Computed values

| formula | space group | system | functional | remark | result | experiment |
|---|---|---|---|---|---|---|
| C2NbV | Pmmm, No. 47 | 3/3 superlattice | r2SCAN | - | cell volume per atom 10.2 Å³/atom | - |
| NbRu3 | P6_3/mmc, No. 194 | - | r2SCAN | - | cell length a 5.551 Å; c-axis length 4.354 Å; density ρ 11.32 g cm⁻³; mean NN distance 2.701 Å; Ru–neighbour distance averaged over the 12 closest atoms 2.738 Å | - |
| GeZrO3 | R3m | - | HSE06+BSE | - | binding energy Eb of the lowest-energy direct exciton 0.509 eV; EX (lowest bright state) 4.355 eV; RI at 589 nm (incl. excitons) 2.347 | - |
| Co4IrPtTi2 | P4/mmm, No. 123 | 1/1 superlattice | HSE06 | - | density of electronic states g(E) within roughly 0.4 eV on either side of the Fermi level 0.356 states/eV per atom | - |
| Ba3Sr3Sn2O2 | R-3m | 1 + 1 superlattice | PBEsol+D3 | - | formation energy per atom -1.55 eV per atom | - |
| Ag4Ge3Sr2Zn | P-4m2, No. 115 | - | HSE06 | - | density of electronic states g(E) within roughly 0.4 eV on either side of the Fermi level 0.377 states/eV per atom | - |
| ordered Sr0.5Ca0.5AuBi | P3m1, No. 156 | 1/1 superlattice | HSE06 | doubtful: it includes the strain energy of another functional's geometry | formation energy per atom -0.77 eV per atom | - |
| Ir2Sn2SeS | P-1 | 4 + 4 superlattice | PBEsol | - | me* 2.13 m0 | - |
| HfInTi3Zr3 | P3m1, No. 156 | 2/2 superlattice | PBEsol | - | cell volume per atom 19.9 Å³/atom | - |
| PtNiGe | P4/nmm | - | PET-OMat-S (machine-learned potential) | - | arithmetic mean of the Voigt and Reuss shear moduli 28.87 GPa; E_VRH 82.27 GPa; C11 215.6 GPa; C12 167.2 GPa; C13 149.0 GPa; C33 296.7 GPa | - |
| Lu | P6_3/mmc, No. 194 | - | MACE-MPA-0 (machine-learned potential) | - | cell volume per atom 29.1 Å³/atom | volume = 29.69 Å³/atom (diffraction) |
| AgSb | Pmma, No. 51 | - | mBEEF | doubtful | reflectance (589 nm) 77.66 %; index of refraction n for 589 nm light 1.823; extinction coefficient k at 589 nm 4.968 | - |